Calculated properties

Calculations on HfSn2GeO8 [C2/m] with r²SCAN (remark: without LO-TO splitting) yield a highest Γ-point phonon frequency of 793 cm-1.
Calculations on Ba₃MoO₆ [C2/m] with PBEsol yield a heat of formation of -2.64 eV atom⁻¹.
Calculations on Ag₃AlGa₂O₆ [C2/m] (-1% uniaxial strain along [001]) with CHGNet 0.3.0 (machine-learned potential) yield a V/N of 12.1 Å³ per atom.
With MACE-MPA-0 (machine-learned potential), we obtain for Pd₃Se₂ [R32] a wavenumber of the lowest-lying optical phonon at the Brillouin zone centre (negative if imaginary) of 83.61 cm-1.
Calculations on Zr₄ZnSiC₂ [P6̄m2] with SevenNet-0 (machine-learned potential) yield a heat of formation of -0.70 eV atom⁻¹.
Calculations on Au₃TaSe₂Te₂ [Cmm2] with LDA yield a mh* (harmonic average over directions) of 0.277 m0.
Calculations on RbLi₂Bi [Pmmn] with PBEsol yield a Debye temperature derived from elastic moduli of 164.8 K.
Calculations on CuGeAsSe [R3m] with r2SCAN+rVV10 yield a computed E_gap of 0.00 eV.
With PBEsol, we obtain for MgPtZn [Amm2] a heat of formation of -0.56 eV atom⁻¹.
With PBEsol, we obtain for zinc-blende cadmium(II) oxide a volumetric mass density of 6.555 g/cm3, a mean nearest-neighbour distance of 2.194 angstrom, a unit-cell parameter a of 5.067 angstrom and an average Cd-site bond length (4 nearest neighbors) of 2.194 angstrom. When CdO (cubic, Fm-3m) is measured, the density is 8.238 g/cm³ (300 K, X-ray cell volume).
With HSE06, we obtain for KNaAg₂C₄N₄ [P2/m] (at 4 GPa) a computed E_gap of 3.93 eV.
Calculations on Ba2Te2SeS3 [Fmm2] with r²SCAN yield a mean interatomic distance between sulfur and its 2 nearest neighbouring atoms of 2.667 angstrom.
Calculations on Mn₂Pd₃Cu [P4/mmm] with BEEF-vdW yield a net magnetic moment μ of 0.00 μB per atom.
With HSEsol, we obtain for SrPd₂Pt₂Ag [Imm2] a DOS near EF (about ±0.2 eV) of 0.405 states/eV per atom.
Calculations on Ga4C3 [R-3m] (-1.6% biaxial strain in the (0001) plane) with HSE06 yield a computed direct band gap of 2.245 eV, an E(ε) − E(0) of 8.744 meV per atom and a direction-averaged in-plane stress σip (positive for tension) of -7.328 GPa.
With PBEsol, we obtain for FePd [I41/amd] (+0.5% biaxial strain in the (001) plane) (remark: without LO-TO splitting) a highest Γ-point phonon frequency of 229 cm-1.
With optB88-vdW, we obtain for Sn₃GeS₂Se₆ [P3m1] a wavenumber of the lowest-lying optical phonon at the Brillouin zone centre (negative if imaginary) of 14.36 cm-1.
With AM05, we obtain for RbTlPdF₃Br [Pm] a heat of formation of -1.55 eV atom⁻¹.
Calculations on BS [Fmm2] with PBEsol+D3(BJ) (remark: without LO-TO splitting) yield a highest Γ-point phonon frequency of 1016 cm-1. Experiment gives BS (rhombohedral, gamma-GaS type, R-3m) a highest zone-centre phonon of 1047 cm⁻¹ (powder, 300 K, Raman spectroscopy).
With MACE-MPA-0 (machine-learned potential), we obtain for TaMnIrAl [F-43m] a polycrystalline P-wave velocity of 5.161 km s⁻¹, an isotropic aggregate VS of 2.591 km s⁻¹ and a Debye temperature derived from elastic moduli of 356.9 K.
With HISS, we obtain for MnCo₄Ga₃ [R3̄m] a computed E_gap of 0.00 eV.
Calculations on HfSi₂GeO₈ [Cmm2] with MACE-MPA-0 (machine-learned potential) yield a V/N of 9.5 Å³ per atom.
Calculations on LaYMn₂Fe₂P₄ [C222] with r²SCAN yield a volumetric mass density of 6.375 g/cm3, a mean nearest-neighbour distance of 2.374 angstrom, a unit-cell parameter a of 5.479 angstrom, a unit-cell edge length b of 9.940 angstrom, a cell length c of 5.483 angstrom and an average Fe-site bond length (4 nearest neighbors) of 2.196 angstrom.
Calculations on Nb₂Fe [P3̄m1] (on the lattice of Nb2Ru) with HSE06 yield a computed E_gap of 0.00 eV.